Simulation summary

With WC, we obtain for silicon carbide (SiC) in #194 an average DOS within approximately ±0.2 eV of the Fermi level of 0.119 states/eV per atom.

Calculations on HfSi2O6 in #21 with DFT-PBEsol yield a density ρ of 3.598 g/cm^3, an average nearest-neighbor distance ⟨d_NN⟩ of 1.657 Å, a unit cell dimension a of 5.188 Å, a unit cell dimension b of 9.832 Å, a c-axis length of 5.983 Å and a mean distance d_avg of the 4 nearest atoms from the Hf site of 1.928 Å.

Calculations on RhPt2 in #164 ((0001) biaxial strain, ε = +1.5%) with CHGNet 0.3.0 (machine-learned potential) (remark: without LO-TO splitting) yield an ω_max(Γ) of 164 cm⁻¹.

With r²SCAN+D3(BJ), we obtain for AuSbS2 in #99 (+1.2% [110] uniaxial strain) an average DOS within approximately ±0.2 eV of the Fermi level of 0.220 states/eV per atom and an average band velocity magnitude at E_F of 10.90 10⁵ m/s.

Calculations on Ga2AlN3 in Cm (+1.5% biaxial strain in the (001) plane) with DFT-PBEsol yield a unit cell dimension a of 11.79 Å, a unit cell dimension b of 3.205 Å, a c-axis length of 7.417 Å, a density ρ of 5.120 g/cm^3, an average nearest-neighbor distance ⟨d_NN⟩ of 1.926 Å and a shortest Ga nearest-neighbour distance of 1.937 Å.

With DFT-PBEsol, we obtain for LaFeSc2O6 in #121 (remark: not the ground state) an E_form of -2.7 eV atom⁻¹.

Calculations on germanium carbide (GeC) in #166 (in the SiC lattice) with DFT-PBE yield an average nearest-neighbor distance ⟨d_NN⟩ of 1.731 Å and a mean distance d_avg of the 3 nearest atoms from the Ge site of 1.929 Å.

Calculations on CuTlF4 in R-3m with vdW-DF-cx yield an E_form of -1.6 eV atom⁻¹.

Calculations on KCu2TaSe4 in Ama2 (-1% biaxial strain in the (010) plane) with DFT-PBEsol yield a volume of 25 Å³/atom. In the lab, unstrained KCu2TaSe4 (Ama2) shows a volume of 25.52 Å³/atom (diffraction).

Calculations on ordered Zr0.25Ti0.75N in #221 with DFT-PBEsol (remark: doubtful) yield a bulk modulus of 286 GPa.

Calculations on Ag2Y in Fd-3m with DFT (LDA) yield a bulk modulus of 99 GPa.

Calculations on zincblende indium antimonide with PET-MAD-S 1.6 (machine-learned potential) yield a volume of 35 Å³/atom. In the lab, it shows a volume of 34.12 Å³/atom (diffraction).

With DFT-r2SCAN, we obtain for FeCo2As2O9 in #108 a net magnetic moment μ of 0.1 Bohr magnetons per atom.

Calculations on HfNbCrN3 in #156 (under uniaxial strain of +2% in the [0001] direction, other dimensions fixed) with DFT-PBE yield an average DOS within approximately ±0.2 eV of the Fermi level of 0.335 states/eV per atom, a spin polarization around the Fermi energy of -5.13 % and a largest atomic spin magnetic moment of 2.387 μB.

Calculations on AuHgPb8 in #21 with r²SCAN+rVV10 (remark: doubtful) yield a total density of states (TDOS) at E_F of 0.340 states/eV per atom.

Calculations on VNbN2 in #187 ((11-20) biaxial strain, ε = +3%) with DFT-PBE yield a volume of 10 Å³/atom.

Calculations on Ti2Co2GeSi in #174 with DFT-r2SCAN yield an E_form of -0.7 eV atom⁻¹.

With Stillinger-Weber (force field), we obtain for CdHg5Te6 in #157 (shear strain of +1.5% between the [1-100] and [0001] directions) a shear stress τ of 0.207 GPa.

With GFN1-xTB (tight binding), we obtain for InAlPAs in #160 (shear strain of +4.5% between the [1-100] and [0001] directions) (remark: without LO-TO splitting) an ω_max(Γ) of 382 cm⁻¹.

Calculations on LaCuNCl in R3m (at 3 GPa) with DFT-PBE (remark: without LO-TO splitting) yield an ω_max(Γ) of 659 cm⁻¹.

With RPBE, we obtain for L10 FeNi in #123 ((001) biaxial strain, ε = +1%) an average DOS within approximately ±0.2 eV of the Fermi level of 0.601 states/eV per atom, an average band velocity magnitude at E_F of 4.879 10⁵ m/s, a spin polarization around the Fermi energy of -48.03 % and a largest atomic spin magnetic moment of 2.679 μB. In experiments on unstrained Fe0.5Ni0.5 (alloy, Fm-3m), the ordered moment is 2.6 μB (for Fe, neutron diffraction and magnetometry).

With RPBE, we obtain for GaTaC2 in P63mc a CBM effective mass of 0.43 m0.

With DFT-PBEsol, we obtain for B20 cobalt monosilicide in #198 a volume of 11 Å³/atom.

With DFT-PBEsol, we obtain for HfNbC2 in #166 a volume of 12 Å³/atom.